Task: estimate the DFT-PBEsol result for ordered Al2BiAs0.5Sb0.5 in P-42m.
Answer: softest optical mode frequency at q = 0 (negative if unstable) 42.40 cm⁻¹

Q: What does TPSS give for tantalum vanadium selenide (TaVSe5) in I4mm?
A: The mean density of states in a window of roughly ±0.2 eV centred on EF is 0.514 states/eV per atom, the spin polarization P close to the Fermi level is 46.21 % and the largest local magnetic moment (spin contribution) is 1.054 μB.

Q: What does DFT-PBE give for BeZnO2 in I-42d?
A: The softest optical mode frequency at q = 0 (negative if unstable) is 165.8 cm⁻¹, the average high-frequency dielectric constant is 3.857, the static refractive index n(0) averaged over directions is 1.964 and the birefringence Δn (ne − no) is -0.022.

Task: estimate the r2SCAN+rVV10 result for Ru5Rh3 intermetallic in Im-3m.
Answer: net magnetization 1.18 Bohr magnetons per atom

Task: estimate the SevenNet-l3i5 (machine-learned potential) result for rock-salt indium(III) phosphide in Fm-3m.
Answer: speed of sound (longitudinal, polycrystalline) 4.403 km s⁻¹, transverse acoustic velocity vT in polycrystalline form 2.149 km s⁻¹ and θD from elastic constants 259.4 K
In experiments on InP (F-43m), the transverse speed of sound is 3.1 km/s. In experiments on InP (sphalerite, F-43m), the Debye temperature is 412 K (140 K, calorimetric, from heat capacity at the stated temperature). In experiments on InP (zincblende, F-43m), the longitudinal speed of sound is 5.13 km/s (300 K).

Q: What does DFT-PBEsol give for barium lanthanum tantalum oxide (Ba2LaTaO6) in R-3?
A: The ΔEf is -3.14 eV atom⁻¹.

Q: What does Stillinger-Weber (force field) give for wurtzite cadmium(II) sulfide?
A: The V/N is 24.8 A^3/atom.
In experiments on it, the volume is 25.12 Å³/atom (diffraction).

Q: What does DFT-r2SCAN give for VNbTa2Ti2C6 in Amm2 (ε = -4.5% along [001], all other strain components zero)?
A: The mean density of states in a window of roughly ±0.4 eV centred on EF is 0.361 states/eV per atom, the elastic strain energy is 48.65 meV per atom and the uniaxial tensile stress (negative in compression) is -35.73 GPa.